PBEsol predicts that FeCo$_{4}$Ga$_{3}$ [P4/mmm] has a density of states within about 0.2 eV of the Fermi energy of 0.535 states/eV per atom, a spin polarization near E$_{F}$ of 12.54 % and a maximum site-projected spin moment of 2.766 μ_B.

vdW-DF-C09 predicts that Rh$_{2}$CoSe$_{6}$ [C2/m] has a calculated energy band gap of 0.00 eV.

r2SCAN predicts that HfZrSi$_{4}$C$_{6}$ [Cm] (+1% (001) biaxial strain) has a hole eff. mass (directional harmonic avg.) of 0.882 m0, an E$_{strain}$ of 2.292 meV/atom and a direction-averaged in-plane stress σ$_{ip}$ (positive for tension) of 3.127 GPa.

PBEsol predicts that SnGe$_{4}$Se$_{5}$ [C2/m] (uniaxial strain ∥ [100]: +0.5%) has an E$_{strain}$ of 0.115 meV/atom and an applied uniaxial stress (σ > 0 for tension) of 0.373 GPa.

LDA predicts that BaPdSi [P2$_{1}$3] has a density of states within about 0.4 eV of the Fermi energy of 0.341 states/eV per atom.

MS-B86bl predicts that BaAg$_{2}$As$_{2}$ [I4/mmm] (uniaxial strain ∥ [001]: +1.6%) has an optical reflectivity at a wavelength of 589 nm of 37.62 %, an index of refraction at 589 nm of 2.624, a k (589 nm) of 1.922, an index of refraction at 193 nm of 1.373 and a k (193 nm) of 1.779.

vdW-DF-C09 predicts that In2GaAlSb4 [Amm2] has a lowest zone-center optical phonon frequency (negative if imaginary) of 30.52 cm-1.

LDA (VWN) gives Li2SrSe2 [P-3m1] a calculated energy band gap of 2.78 eV.

SevenNet-0 (machine-learned potential) predicts that TlBiSTe [R3m] has an arithmetic mean of the Voigt and Reuss shear moduli of 11.06 GPa, a VRH-averaged elastic modulus E of 29.25 GPa, an elastic tensor component C$_{11}$ of 48.28 GPa, an elastic tensor component C$_{12}$ of 20.82 GPa, an elastic tensor component C$_{13}$ of 20.69 GPa and an elastic tensor component C$_{33}$ of 31.56 GPa.

PET-OMat-S (machine-learned potential) predicts that Ta$_{3}$NbFe$_{4}$Co$_{4}$Ga$_{4}$ [P$\bar{4}$3m] (-1.5% (111) biaxial strain) has an E$_{strain}$ of 7.422 meV/atom and a direction-averaged in-plane stress σ$_{ip}$ (positive for tension) of -6.191 GPa.

PBEsol gives CsKLiSb [P2$_{1}$/m] (fixed CsRbLiSb cell) a bulk elastic modulus of 11 GPa.

r2SCAN gives MgPd$_{5}$Al$_{4}$ [P4/mmm] (-3% (100) biaxial strain, out-of-plane dimension fixed) an average distance from each atom to its closest neighbor of 2.589 angstrom, a d$_{min}$(Mg–first shell) of 2.700 angstrom and a longest Mg–X distance (X = first-shell neighbor) of 3.075 angstrom.

MACE-MPA-0 (machine-learned potential) gives Nb$_{7}$Pb [I4/mmm] (remark: without LO-TO splitting) a maximum zone-center phonon frequency (no LO-TO splitting) of 197 cm-1.

HISS predicts that C$_{3}$H$_{3}$BrN$_{2}$O$_{3}$ [P2$_{1}$/m] (-1% (001) biaxial strain) (remark: doubtful) has a hole eff. mass (directional harmonic avg.) of 2.544 m0.

HSE06 predicts that GdAgOS [P4/nmm] (fixed GdAgOSe cell) has a hole eff. mass (directional harmonic avg.) of 0.653 m0 and a maximum site-projected spin moment of 6.942 μ_B.

rev-vdW-DF2 predicts that Hf3TiTe8 [C2/m] has a calculated energy band gap of 0.00 eV.

MS2 gives TlAuSe [Cmcm] (remark: doubtful: it includes the strain energy of another functional's geometry) a ΔH$_{f}$ of -0.10 eV per atom.

OFR2 predicts that AgCu$_{5}$ [R32] has a density of states within about 0.2 eV of the Fermi energy of 0.328 states/eV per atom.

In the lab, K2SrTa2O7 (I4/mmm) shows an optical gap of 3.8 eV (roughly, at an unstated temperature, by diffuse reflectance, on a powder). r²SCAN+SOC gives Ruddlesden–Popper K$_{2}$SrTa$_{2}$O$_{7}$ (uniaxial strain ∥ [110]: -1%) a calculated energy band gap of 2.62 eV.

LDA gives CsTlCu$_{2}$Br$_{4}$ [I222] a volume per atom of 28.6 Å³/atom.

r2SCAN predicts that MnRh$_{2}$TeO$_{8}$ [P2/m] has a ΔH$_{f}$ of -1.26 eV per atom.

PBEsol+U gives Rb$_{3}$NiO$_{2}$ [P4$_{2}$/mnm] (non-spin-polarized) a density of states within about 0.4 eV of the Fermi energy of 0.493 states/eV per atom.

PBEsol+D3 predicts that Au$_{2}$AlGaS$_{4}$ [I222] (remark: doubtful: it relaxed to a cell whose proportions differ from the given one's by over 8%) has a volume per atom of 19.4 Å³/atom.

BEEF-vdW gives Ba$_{2}$AlO$_{4}$ [I4/mmm] a bulk elastic modulus of 85 GPa.

PBEsol predicts that Li$_{2}$SnF$_{6}$ [P321] (-1% (10$\bar{1}$0) biaxial strain) (remark: doubtful: the cell isn't fully relaxed) has a volume per atom of 11.4 Å³/atom.

HSE06+D3(BJ) predicts that C$_{16}$H$_{8}$Se$_{3}$ [P2$_{1}$2$_{1}$2$_{1}$] (fixed C$_{16}$H$_{8}$S$_{3}$ cell) has a calculated lowest direct band-gap energy E$_{dir}$ of 3.420 eV and a hole eff. mass (directional harmonic avg.) of 2.826 m0.

Measurements on MgV2O4 (Fd-3m) at ambient pressure find a volume of 10.66 Å³/atom (diffraction). PBEsol gives MgV$_{2}$O$_{4}$ [I4$_{1}$/amd] (P = 2.5 GPa) a volume per atom of 10.2 Å³/atom.

MACE-MPA-0 (machine-learned potential) predicts that InAlO$_{2}$ [Cm] has a ΔH$_{f}$ of -2.14 eV per atom.

HSE12s predicts that Fe$_{3}$CoPtNi$_{7}$ [Pmmm] (-1% (001) biaxial strain) has a density of states within about 0.4 eV of the Fermi energy of 0.237 states/eV per atom, a spin polarization near E$_{F}$ of -28.08 % and a maximum site-projected spin moment of 3.566 μ_B.

PET-MAD-S 1.6 (machine-learned potential) predicts that CdAt$_{2}$ [I$\bar{4}$2d] (remark: doubtful: it relaxed to a cell whose proportions differ from the given one's by over 8%) has a lowest zone-center optical phonon frequency (negative if imaginary) of 25.71 cm-1.

HSE06 predicts that OsRuFe$_{2}$P$_{4}$ [Pm] (remark: doubtful: it includes the strain energy of another functional's geometry) has a ΔH$_{f}$ of -0.35 eV per atom.

PBEsol predicts that Ni$_{3}$N [P6$_{3}$22] has an elastic tensor component C$_{33}$ of 318.7 GPa, an elastic tensor component C$_{44}$ of 101.6 GPa, a ν$_{H}$ of 0.338, a v$_{L}$ (polycrystal) of 6.414 km s⁻¹, a polycrystalline transverse sound velocity of 3.171 km s⁻¹ and a Debye temperature from elastic constants of 500.6 K.